Q: What does r2SCAN give for Hf4ZrCN4 in Imm2 ((001) in-plane biaxial strain of -0.8%)?
A: The atomic volume is 11.7 Å^3/atom.

Q: What does LDA give for NiAl (nickel monoaluminide) in R-3m (+1.6% (0001) biaxial strain, out-of-plane dimension fixed)?
A: The density of states within about 0.2 eV of the Fermi energy is 0.378 states/eV per atom, the mean Fermi speed is 6.602 10⁵ m/s, the E_strain is 6.862 meV atom⁻¹ and the average in-plane stress (tensile positive) is 5.665 GPa.

Q: What does EAM (force field) give for the Co-Pt-Pd compound Co2PtPd in Cmmm (under uniaxial strain of +2% in the [001] direction)?
A: The atomic volume is 13.0 Å^3/atom.

Task: estimate the r2SCAN result for the lanthanum yttrium copper antimonide LaYCu2Sb4 in P4mm (under uniaxial strain of -2.4% in the [100] direction).
Answer: density of states within about 0.2 eV of the Fermi energy 0.236 states/eV per atom, E_strain 4.498 meV atom⁻¹ and uniaxial stress (tension positive) -2.442 GPa

Task: estimate the PBE result for ZrWO5 in I4mm.
Answer: atomic volume 19.7 Å^3/atom

Q: What does LDA give for a nanosheet of Ga2SeS (in-plane εxx = εyy = -1%)?
A: The mean nearest-neighbour (NN) spacing is 2.361 Å, the thickness d from the bottommost to the topmost atom is 4.678 Å, the distance from gallium to the closest atom in its first coordination shell is 2.321 Å and the maximum first-shell bond length around gallium is 2.402 Å.

Q: What does GW (G0W0@PBE) give for Y2SSe2 in P-6m2?
A: The theoretical lowest direct bandgap is 2.852 eV.

Task: estimate the LDA result for the Pt-Ag-Cu-Al compound PtAgCuAl in Pmmm (under uniaxial strain of -1% in the [010] direction).
Answer: density of states within about 0.2 eV of the Fermi energy 0.378 states/eV per atom and mean Fermi speed 7.126 10⁵ m/s

Task: estimate the SCAN result for a nanosheet of In3GaTe2Se2 (in-plane uniaxial ε = +2%, ⊥ shortest lattice translation, other dimensions kept constant) (remark: doubtful).
Answer: E_vac − E_CBM 4.33 eV

Task: estimate the PET-MAD-S 1.6 (machine-learned potential) result for the gallium aluminum nitride Ga4Al3N7 in R3m.
Answer: E_f -1.08 eV/atom

Q: What does PBE0 give for MnCl2 (manganous chloride) in P4_2/nmc (at the lattice parameters of ZnCl2)?
A: The maximum local spin moment is 4.526 μB.

Task: estimate the LDA result for the cobalt manganese sulfide Co3Mn2S2 in R-3m.
Answer: density of states within about 0.2 eV of the Fermi energy 0.811 states/eV per atom, spin polarization near the Fermi level 58.17 % and maximum local spin moment 3.369 μB

Q: What does PET-OMat-S (machine-learned potential) give for L12 Pt3Pb?
A: The compression modulus is 173 GPa.

Q: What does PBE+D3(BJ) give for YTaBr7F in P1?
A: The volumetric mass density is 4.451 g/cm^3, the mean nearest-neighbour (NN) spacing is 2.425 Å, the unit-cell parameter a is 6.441 Å, the b lattice parameter is 6.448 Å, the c lattice constant is 7.704 Å and the first-shell ⟨d⟩ at the F site is 1.997 Å.

Q: What does PW91 give for the strontium hafnium manganese oxide Sr2HfMnO6 in P4/mmm ((001) in-plane biaxial strain of +2.4%) (remark: not the ground state)?
A: The net magnetic moment μ is 0.30 μB per atom.

Task: estimate the PET-OMat-S (machine-learned potential) result for Mn3Co3AsP2 in P-62m.
Answer: compression modulus 168 GPa

Task: estimate the PBE result for a nanosheet of GaSbSe3.
Answer: electron work function 4.03 eV

Q: What does vdW-DF-cx give for HgBiS2 in P3m1?
A: The theoretical energy band gap is 0.00 eV.

Task: estimate the PBEsol result for chalcopyrite CGSe in I-42d ([110] axis strained by +1%, remaining dimensions unchanged) (remark: without LO-TO splitting).
Answer: highest phonon wavenumber at q = 0 (without LO–TO splitting) 240 1/cm
Experiment gives unstrained CuGaSe2 (I-42d) a highest zone-centre phonon of 257 cm⁻¹ (polarised infrared reflectivity).

Q: What does AM05 give for GaAlNSb in Pmm2?
A: The E_f is -0.13 eV/atom.

Task: estimate the PBE result for Sm3FeAlS7 in P63.
Answer: atomic volume 21.3 Å^3/atom

Task: estimate the r2SCAN result for SiO2 (silicon(IV) oxide) in Imma.
Answer: atomic volume 18.5 Å^3/atom
In the lab, SiO2 (P3221) shows a volume of 12.55 Å³/atom (diffraction).

Task: estimate the r2SCAN+rVV10 result for Mo2SSeTe2 in Cm.
Answer: theoretical lowest direct bandgap 0.815 eV

Q: What does PET-MAD-S 1.6+D3(BJ) (machine-learned potential) give for HfSeS in P-3m1 (+3% (0001) biaxial strain, out-of-plane dimension fixed)?
A: The lowest q = 0 optical phonon frequency ν_opt (minus sign if imaginary) is 13.99 1/cm.